First-principles data

PbSbAsO6 (P312) by DFT (PBE) => hole mass (harmonic mean over directions) 0.675 m_e
SiO₂ (Ama2), +1% biaxial strain in the (100) plane by DFT (PBEsol) => static dielectric constant 4; vs expt.: unstrained SiO2 (amorphous, fused silica): static permittivity = 4 (DC)
Sr₃MgCoO₆ (R3̄c), spins ferromagnetic by DFT (r2SCAN) => magnetic moment 0.1 μB per atom
CoAl5 (P4/mmm) by DFT (PBE) (remark: without LO-TO splitting) => highest zone-center phonon 319 cm⁻¹
WSSe (P3m1) by GFN1-xTB (tight binding) => hole mass (harmonic mean over directions) 0.772 m_e
Ag₂Co₇Sn₂Bi (P3m1) by SevenNet-0 (machine-learned potential) => formation energy 0.3 eV per atom
Mo₃TlN (Pm3̄m), on the lattice of Ti3TlN by DFT (PBEsol) => density of states within about 0.2 eV of the Fermi level 0.628 states/eV per atom
CsZnBr₃ (P6₃/mmc) by DFT (PBEsol) => formation energy -1.4 eV per atom
LaCu₂In (Fm3̄m), -3% uniaxial strain along [111] by DFT (PBEsol) (remark: without LO-TO splitting) => highest zone-center phonon 158 cm⁻¹
WVN₂ (Imm2) by PET-OMat-S (machine-learned potential) => lowest optical phonon at the zone centre (negative if imaginary) 252.4 cm⁻¹
TiCl₄ (C2/c) by PBE+D3(BJ) => static dielectric constant 7
Si₄GeC₃ (P4̄3m) by DFT (r2SCAN) => formation energy 0.2 eV per atom
Sc₂GeHfO₇ (Cm) by DFT (r2SCAN) => volume 14 Å³ per atom
Ti₃TaNb₂C₆ (P6̄m2) by PET-OMat-S (machine-learned potential) => lowest optical phonon at the zone centre (negative if imaginary) -198.7 cm⁻¹
ordered InTe₀.₅Se₀.₂₅S₀.₂₅, 2D sheet by hybrid DFT (HSE06) (remark: doubtful: differences from other cells or methods may come from unequal k-meshes, smearings or other settings) => ionization energy 6.1 eV
TiYLu₂O₆ (R32) by DFT (LDA) => magnetic moment 0.1 μB per atom
TiSiC₂ (P6₃mc) by optB88-vdW (remark: doubtful) => hole mass (harmonic mean over directions) 1.599 m_e
β-In₂Se₃, +3% biaxial strain in the (0001) plane by PBE+D3(BJ) => lattice constant a 4.090 Å, lattice constant c 26.33 Å, density 6.095 g/cm³, mean distance to the nearest neighbour 2.748 Å, shortest distance from Se to its first shell of neighbours 2.690 Å, longest distance from Se to its first shell of neighbours 2.978 Å; vs expt.: unstrained In2Se3 (P63/mmc): density = 5.67 g/cm³; unstrained In2Se3 (β, rhombohedral layered, R-3m): a = 4.05 Å
ZrSiO₄ (Cmmm) by GLLB-SC => calculated band gap 4.0 eV; vs expt.: ZrSiO4 (I41/amd): band gap = 7.1 eV (estimate from synchrotron-excited luminescence spectra)
CuPt-ordered Ga2PAs (R3m), +1.5% biaxial strain in the (0001) plane by GFN1-xTB (tight binding) => lowest optical phonon at the zone centre (negative if imaginary) 59.18 cm⁻¹
ordered Cd₀.₅Hg₀.₅S₀.₅Te₀.₅ (R3m), +1.5% biaxial strain in the (0001) plane by Stillinger-Weber (force field) (remark: without LO-TO splitting) => highest zone-center phonon 320 cm⁻¹
Ga₅Bi (R3̄m) by DFT (PBE) => formation energy 0.1 eV per atom
β-SnS by DFT (LDA) => calculated band gap 0.3 eV; vs expt.: SnS (phase not stated): band gap = 1.11 eV (77 K, optical absorption)
K₂TaCl₆ (Fm3̄m), +2% uniaxial strain along [110] by DFT (r2SCAN) => calculated band gap 0.0 eV
HfSnSe₄ (P3̄m1), at 6 GPa by hybrid DFT (HSE06) (remark: doubtful: the k-points may have missed a band edge, or a crossing of bands) => calculated band gap 0.3 eV
spinel Sn₃N₄ by HSE06@PBE => calculated band gap 1.2 eV; vs expt.: band gap = 1.55 eV (γ, spinel)
ordered Mg₀.₅Cd₀.₅Te (P4̄m2) by PBE+D3(BJ) (remark: without LO-TO splitting) => highest zone-center phonon 271 cm⁻¹
ScF₃ (P3̄m1) by DFT (r2SCAN) => calculated band gap 6.3 eV
GeSiO4 (C2) by HSE06@PBE => calculated smallest direct gap 6.121 eV
lonsdaleite Ge by AM05 (remark: without LO-TO splitting) => highest zone-center phonon 291 cm⁻¹; vs expt.: highest zone-centre phonon = 299 cm⁻¹ (4-layer polytype, powder, Raman)
rock-salt LiCl (Fm-3m) by DFT (PBEsol) => calculated band gap 6.4 eV; vs expt.: band gap = 9.4 eV (NaCl structure)
Na2TiMoO6 (Pmm2) by PET-OMat-S (machine-learned potential) (remark: without LO-TO splitting) => highest zone-center phonon 797 cm⁻¹